Simulation summary

According to DFT (PBE), rhombohedral bismuth (at a pressure of 1.5 GPa) has a lowest zone-center optical phonon frequency (negative if imaginary) of 68.69 cm-1.
At the PET-OMAD-S (machine-learned potential) level, PbSi3C3Sn in Pmm2 shows a lowest zone-center optical phonon frequency (negative if imaginary) of 74.95 cm-1.
At the DFT (PBEsol) level, AuAgTe in Cmcm, no. 63 shows a lowest zone-center optical phonon frequency (negative if imaginary) of 24.84 cm-1.
According to PBE+D3(BJ), trigonal Te in P3121 (-3% biaxial strain in the (0001) plane) has a lowest zone-center optical phonon frequency (negative if imaginary) of 74.26 cm-1.
At the r2SCAN meta-GGA level, trigonal LN (-2% [1-100] uniaxial strain) shows a lowest zone-center optical phonon frequency (negative if imaginary) of 158.2 cm-1, an orientationally averaged electronic relative permittivity ε$_r$,∞ of 4.907 and a n$_{avg}$ (long-wavelength limit, mean over directions) of 2.215. As measured, unstrained LiNbO3 (R3c) has an electronic permittivity of 4.5 (single crystal, at 1060 nm, square of refractive index at 1.06 um) and a refractive index of 2.3 (single crystal, birefringent).
According to DFT-LDA, KMgSb in P4/nmm (-4.5% biaxial strain in the (110) plane, other dimensions held) has a lowest zone-center optical phonon frequency (negative if imaginary) of 78.41 cm-1.
At the DFT-LDA level, In$_3$PAsSb in P3m1, no. 156 shows a lowest zone-center optical phonon frequency (negative if imaginary) of 32.82 cm-1.
At the PET-MAD-S 1.6 (machine-learned potential) level, half-Heusler SnAuMg (at a pressure of 4.5 GPa) shows a lowest zone-center optical phonon frequency (negative if imaginary) of 148.1 cm-1.
At the DFT (PBE) level, 4H-silicon carbide (-1.5% equibiaxial strain in (0001)) shows a lowest zone-center optical phonon frequency (negative if imaginary) of 190.5 cm-1, an orientationally averaged electronic relative permittivity ε$_r$,∞ of 7.071, a n$_{avg}$ (long-wavelength limit, mean over directions) of 2.659 and a signed birefringence (n$_ε$ − n$_ω$) of 0.081. In the lab, SiC (4-layer polytype, P63mc) shows a size of the birefringence of 0.0543 (doped, at 584 nm, interference fringes in a prism). In the lab, unstrained SiC (4H, P63mc) shows an electronic permittivity of 6.56 (in the basal plane) and a refractive index of 2.64 (at 600 nm).
At the DFT (PBEsol) level, ilmenite-type lithium metaarsenate in R-3, no. 148 (+0.8% equibiaxial strain in (0001)) shows a lowest zone-center optical phonon frequency (negative if imaginary) of 198.3 cm-1, an orientationally averaged electronic relative permittivity ε$_r$,∞ of 3.650, a n$_{avg}$ (long-wavelength limit, mean over directions) of 1.911 and a signed birefringence (n$_ε$ − n$_ω$) of -0.238.
According to EAM (force field), WTa in Cmmm, no. 65 (-1.5% [100] uniaxial strain) has a lowest zone-center optical phonon frequency (negative if imaginary) of 98.20 cm-1.
According to DFT (PBE), HfTiN2 in P4/mmm has a lowest zone-center optical phonon frequency (negative if imaginary) of 200.1 cm-1.
According to DFT (PBE), ordered Mg$_{0.25}$Hg$_{0.25}$Zn$_{0.5}$S in P3m1, no. 156 has a lowest zone-center optical phonon frequency (negative if imaginary) of 29.83 cm-1.
According to r2SCAN+rVV10, In2S3 in R-3m has a lowest zone-center optical phonon frequency (negative if imaginary) of -83.27 cm-1.
At the DFT-LDA level, PbBeN$_2$ in P-6m2, no. 187 (remark: doubtful) shows a lowest zone-center optical phonon frequency (negative if imaginary) of -337.2 cm-1.
According to PET-OMat-S (machine-learned potential), ordered ZrW$_{0.5}$Mo$_{1.5}$N$_3$ in P3m1, no. 156 has a lowest zone-center optical phonon frequency (negative if imaginary) of 81.64 cm-1.